First-principles data

With OFR2, we obtain for tetragonal LaPtPb2Si (I4mm) (-2.4% axial strain in the [110] direction) a density of states within about 0.2 eV of the Fermi energy of 0.324 states/eV per atom.

Calculations on PtCo3 (Pm-3m) (-2.4% biaxial strain in the (110) plane) with DFT-r2SCAN yield a density of states within about 0.2 eV of the Fermi energy of 0.818 states/eV per atom, a mean Fermi velocity ⟨vF⟩ of 3.680 10⁵ m/s, a spin polarization around the Fermi energy of -68.42 % and a highest spin magnetic moment among all atomic sites of 2.028 μB.

With DFT-HSE06, we obtain for Mg2Ni2Si3 (C2/m) (+2% uniaxial strain along [100]) a density of states within about 0.2 eV of the Fermi energy of 0.226 states/eV per atom.

Calculations on rhombohedral SnVS4 (R3m) with rev-vdW-DF2 yield a density of states within about 0.2 eV of the Fermi energy of 0.472 states/eV per atom, a spin polarization around the Fermi energy of -56.06 % and a highest spin magnetic moment among all atomic sites of 0.699 μB.

Calculations on tetragonal FePt6Pd (P4/mmm) with r2SCAN-L yield a density of states within about 0.2 eV of the Fermi energy of 1.015 states/eV per atom, a spin polarization around the Fermi energy of -8.16 % and a highest spin magnetic moment among all atomic sites of 3.255 μB.

With AM05, we obtain for orthorhombic TaWN2 (Imm2) a density of states within about 0.2 eV of the Fermi energy of 0.349 states/eV per atom.

Calculations on tetragonal Y5Cu4Al (P4/mmm) with OFR2 yield a density of states within about 0.2 eV of the Fermi energy of 0.621 states/eV per atom.

With DFT-PBEsol, we obtain for tetragonal Fe2CoAlC (P4/mmm) a density of states within about 0.2 eV of the Fermi energy of 0.919 states/eV per atom, a spin polarization around the Fermi energy of -37.26 %, a highest spin magnetic moment among all atomic sites of 0.880 μB, a spin-orbit-induced magnetic anisotropy energy (positive for an easy axis) of -0.027 meV/atom, a magnetocrystalline anisotropy energy density (positive for an easy axis) of -0.432 MJ/m³ and a local orbital moment on the most magnetic species of 0.011 μB.

With DFT-r2SCAN, we obtain for trigonal SrFe2Se6 (P-31m) (at 1 GPa) a density of states within about 0.2 eV of the Fermi energy of 0.371 states/eV per atom, a spin polarization around the Fermi energy of -28.80 % and a highest spin magnetic moment among all atomic sites of 2.576 μB.

With TASK, we obtain for Zr2SnB (R-3m) a density of states within about 0.2 eV of the Fermi energy of 0.253 states/eV per atom.

Calculations on SnTaSTe3 (P3m1) with r2SCAN+D3(BJ) yield a density of states within about 0.2 eV of the Fermi energy of 0.741 states/eV per atom.

With OFR2, we obtain for cubic Mn6RuPd (Pm-3) (using the V6RuPd cell parameters) (remark: doubtful) a density of states within about 0.2 eV of the Fermi energy of 1.646 states/eV per atom, a spin polarization around the Fermi energy of 30.02 % and a highest spin magnetic moment among all atomic sites of 2.589 μB.

With DFT-HSE06, we obtain for monoclinic Ni3AuSn2Sb (Cm) a density of states within about 0.2 eV of the Fermi energy of 0.339 states/eV per atom.

With DFT-HSE06, we obtain for In3Al2P5 (R-3m) a density of states within about 0.2 eV of the Fermi energy of 0.348 states/eV per atom.

With BLYP, we obtain for tetragonal Ba2In7Sn (P-4m2) (-1.5% axial strain in the [110] direction) (remark: doubtful) a density of states within about 0.2 eV of the Fermi energy of 0.288 states/eV per atom.

With LAK, we obtain for tetragonal Hf3Sb4 (I4/mmm) a density of states within about 0.2 eV of the Fermi energy of 0.466 states/eV per atom.

Calculations on Sn2O (P42/mnm) with WC yield a density of states within about 0.2 eV of the Fermi energy of 0.427 states/eV per atom.

Calculations on cubic Nb3Ru (Pm-3n) (uniaxial strain ∥ [111]: +1%, transverse dimensions constant) with SG4 yield a density of states within about 0.2 eV of the Fermi energy of 0.719 states/eV per atom.

With DFT-r2SCAN, we obtain for monoclinic TaNb3AsP3 (Cm) a density of states within about 0.2 eV of the Fermi energy of 0.122 states/eV per atom.

With r2SCAN+rVV10, we obtain for orthorhombic SnSi5C2 (Pmm2) (strained +5.4% in shear between [010] and [100]) a density of states within about 0.2 eV of the Fermi energy of 0.263 states/eV per atom.

Calculations on FeAlGe (P4/nmm) with DFT-HSE06 yield a density of states within about 0.2 eV of the Fermi energy of 0.303 states/eV per atom, a G_Hill of 91.91 GPa, an isotropic Young's modulus in the Voigt–Reuss–Hill (VRH) scheme of 228.9 GPa, a C11 of 294.8 GPa, a C12 of 56.07 GPa and a C13 of 82.31 GPa.

With DFT (LDA), we obtain for hexagonal FeTiAs (P-62m) a density of states within about 0.2 eV of the Fermi energy of 0.915 states/eV per atom, a spin polarization around the Fermi energy of -38.03 % and a highest spin magnetic moment among all atomic sites of 1.672 μB.

Calculations on trigonal Mg2Y3Al (P-3m1) with mBEEF yield a density of states within about 0.2 eV of the Fermi energy of 0.800 states/eV per atom.

With DFT (LDA), we obtain for V3AlN (Cmcm) (on the lattice of V3GaN) a density of states within about 0.2 eV of the Fermi energy of 0.837 states/eV per atom.

With DFT-PBEsol, we obtain for orthorhombic Ti5Pt (Cmmm) (+1% axial strain in the [010] direction) a density of states within about 0.2 eV of the Fermi energy of 1.285 states/eV per atom, an E(ε) − E(0) of 0.304 meV/atom and a σ (uniaxial, tension positive) of 1.016 GPa.

With DFT-PBEsol, we obtain for B1 yttrium monoselenide a density of states within about 0.2 eV of the Fermi energy of 0.483 states/eV per atom and a mean Fermi velocity ⟨vF⟩ of 8.718 10⁵ m/s.

Calculations on hexagonal iron monogermanide (P6/mmm) (+1.5% axial strain in the [0001] direction) with DFT-PBEsol yield a density of states within about 0.2 eV of the Fermi energy of 0.772 states/eV per atom, a spin polarization around the Fermi energy of -55.34 %, a highest spin magnetic moment among all atomic sites of 1.374 μB, an E(ε) − E(0) of 2.409 meV/atom and a σ (uniaxial, tension positive) of 3.889 GPa. Experiment gives unstrained FeGe (B35-type hexagonal kagome (CoSn type), P6/mmm) an ordered moment of 1.5 μB (single crystal, for Fe, neutron scattering).

Calculations on monoclinic Au5In (P2/m) with DFT-r2SCAN yield a density of states within about 0.2 eV of the Fermi energy of 0.285 states/eV per atom.

Calculations on tetragonal Nb5Se2 (I4/mmm) with r2SCAN+D3(BJ) (remark: doubtful) yield a density of states within about 0.2 eV of the Fermi energy of 0.683 states/eV per atom.

With DFT (LDA), we obtain for tetragonal Ti2Co4InAl (P4/mmm) a density of states within about 0.2 eV of the Fermi energy of 0.806 states/eV per atom, a spin polarization around the Fermi energy of 15.44 % and a highest spin magnetic moment among all atomic sites of 0.326 μB.

Calculations on cubic K2TaAlO6 (Fm-3m) with HISS yield a density of states within about 0.2 eV of the Fermi energy of 0.436 states/eV per atom.

Calculations on trigonal MoPb2S4Se2 (P-3m1) with vdW-DF-cx (remark: doubtful) yield a density of states within about 0.2 eV of the Fermi energy of 0.534 states/eV per atom.